DFT results

Formula & Space group & System & Method & Remark & Result & observed \\
\hline
CaSrTi$_{2}$O$_{6}$ (calcium strontium titanium oxide) & P4mm & biaxially strained by -3% in the (001) plane & PBE & - & cell volume per atom 12.9 Å³ per atom & - \\
CoCuAl & Pm & at 2.5 GPa & LDA & - & magnetic moment per atom 0.11 μ_B/atom & - \\
HfSi$_{3}$O$_{8}$ & P2 & +1.5% biaxial strain in (001), no Poisson relaxation & LDA & - & m$_{e}$* 0.49 m_0 & - \\
Co4NiSi10 & R-3m & +1% biaxial strain in the (0001) plane & PBEsol & - & cell length a 3.798 Å; c lattice constant 45.81 Å; calculated density 5.007 g/cm^3; mean distance to the closest neighbouring atom 2.289 Å; shortest Si nearest-neighbour distance 2.261 Å; longest Si–X distance (X = first-shell neighbor) 2.697 Å & - \\
KAsO$_{2}$ & R$\bar{3}$m & - & SevenNet-0 (machine-learned potential) & - & enthalpy of formation -1.05 eV per atom & - \\
SrMnOsO$_{4}$ (strontium manganese osmium oxide) & I4mm & - & MACE-MPA-0 (machine-learned potential) & without LO-TO splitting & highest Γ-point phonon frequency 814 cm-1 & - \\
CuBeAs (copper beryllium arsenide) & P6$_{3}$/mmc & - & revPBE & - & enthalpy of formation 0.17 eV per atom & - \\
AlGa$_{2}$BAs$_{4}$ & P3m1 & -1.5% uniaxial strain parallel to [1$\bar{1}$00] & PET-OMAD-S (machine-learned potential) & - & ΔE vs. the undeformed cell 1.521 meV/atom; σ$_{uniaxial}$ (tensile > 0) -1.594 GPa & - \\
LuCu$_{2}$InO$_{4}$ (lutetium copper indium oxide) & P$\bar{3}$m1 & - & PBE & - & computed band gap E$_{g}$ 0.53 eV & - \\
B$_{3}$PAsSb & P3m1 & - & PBE & - & m$_{e}$* 0.32 m_0 & - \\
Mg3PSb & P3m1 & - & PBEsol & without LO-TO splitting & highest Γ-point phonon frequency 303 cm-1 & - \\
CuPt-ordered In2PAs & R3m & +1% biaxial strain in the (0001) plane & PBE & - & lowest zone-centre optic mode frequency (negative when imaginary) 46.23 cm-1 & - \\
LiNbO$_{3}$ (lithium niobium oxide) & C2/m & -1.6% uniaxial strain parallel to [100] & PBEsol & - & reciprocal of the direction-averaged inverse hole effective mass 1.428 m_0; ΔE vs. the undeformed cell 1.861 meV/atom; σ$_{uniaxial}$ (tensile > 0) -2.756 GPa & - \\
Pd$_{2}$Pt$_{2}$SiGe$_{3}$ & Pm & - & MACE-MPA-0 (machine-learned potential) & - & bulk modulus B$_{0}$ 137 GPa & - \\
KI (potassium iodide) & P6$_{3}$/mmc & P = 1 GPa & PBE+D4 & - & polycrystalline shear modulus in the Voigt-Reuss-Hill approximation 6.28 GPa; E$_{Hill}$ 16.78 GPa; second-order elastic constant C$_{11}$ 20.83 GPa; second-order elastic constant C$_{12}$ 14.86 GPa; second-order elastic constant C$_{13}$ 13.48 GPa & KI (Fm-3m) at ambient pressure: shear modulus 6 GPa, Young's modulus 14 GPa \\
α-Fe & - & - & PBE & - & magnetic moment per atom 2.13 μ_B/atom & saturation moment per atom 2.2 μB (bcc) \\
Sn4S7Se & P3m1 & +4.5% uniaxial strain along [0001], other dimensions held & r2SCAN+D3(BJ) & - & m$_{e}$* 0.40 m_0 & - \\
AgAuSn$_{8}$ intermetallic & C222 & - & PBEsol & - & lowest zone-centre optic mode frequency (negative when imaginary) 24.77 cm-1 & - \\
MgCdTe$_{2}$ (magnesium cadmium telluride) & P3m1 & - & PET-OMAD-S (machine-learned potential) & - & enthalpy of formation -0.60 eV per atom & - \\
RuPd$_{2}$Ni$_{3}$Si$_{3}$ (ruthenium palladium nickel silicide) & Amm2 & biaxially strained by +3% in the (001) plane & PBEsol & - & cell length a 3.724 Å; lattice constant b 10.31 Å; c lattice constant 5.859 Å; calculated density 8.475 g/cm^3; mean distance to the closest neighbouring atom 2.321 Å; shortest Si nearest-neighbour distance 2.244 Å & - \\
MoWSe$_{2}$Te$_{2}$ & P3m1 & -2.4% [1$\bar{1}$00] uniaxial strain, lateral dimensions fixed & PBE+D3(BJ) & - & computed minimum direct energy gap 1.266 eV & - \\
fcc Cu & - & - & LDA & - & cell volume per atom 10.9 Å³ per atom & volume 11.81 Å³/atom (diffraction) \\
InB$_{2}$N$_{2}$Sb & Cm & - & rVV10 & - & ⟨d⟩ from the In site to its 2 NNs 2.492 Å & - \\
Au$_{2}$InGaO$_{4}$ (gold indium gallium oxide) & C2/m & -1% uniaxial strain parallel to [001] & PET-MAD-S 1.6 (machine-learned potential) & - & ΔE vs. the undeformed cell 0.654 meV/atom; σ$_{uniaxial}$ (tensile > 0) -1.567 GPa & - \\
WMo$_{3}$S$_{8}$ (tungsten molybdenum sulfide) & P$\bar{6}$m2 & - & rev-vdW-DF2 & - & calculated density 5.636 g/cm^3; mean distance to the closest neighbouring atom 2.411 Å; cell length a 3.168 Å; c lattice constant 24.68 Å; ⟨d⟩ from the S site to its 3 NNs 2.411 Å & - \\
rock-salt ZnO & Fm$\bar{3}$m & +1.5% shear deformation between [110] and [001] & PBE & without LO-TO splitting & highest Γ-point phonon frequency 212 cm-1 & unstrained ZnO (P63mc): highest zone-centre phonon 551.7 cm⁻¹ (single crystal, 10 K, inelastic neutron scattering) \\
V$_{2}$ZrSnH$_{2}$ (vanadium zirconium tin hydride) & Pmm2 & - & r2SCAN & doubtful: it includes the strain energy of another functional's geometry & enthalpy of formation -0.14 eV per atom & - \\
LiNiAl$_{2}$ intermetallic & Fm$\bar{3}$m & P = 8 GPa & MS2 & - & N(E) within ~0.2 eV of E$_{F}$ 0.236 states/eV per atom; average v$_{F}$ 9.536 10⁵ m/s & - \\
SnGeSeTe & - & sheet & HSE06@PBE & doubtful & ionization potential (IP) 4.31 eV & - \\
Sr$_{2}$TiSnO$_{6}$ (strontium titanium tin oxide) & Fm$\bar{3}$m & - & PBEsol & without LO-TO splitting & highest Γ-point phonon frequency 819 cm-1 & - \\
hexagonal BiNa$_{3}$ & P6$_{3}$/mmc & - & PBEsol & - & cell volume per atom 29.0 Å³ per atom & - \\
Sr$_{2}$PbSnO$_{6}$ (strontium lead tin oxide) & P4/mmm & - & PW91 & - & cell volume per atom 15.2 Å³ per atom & - \\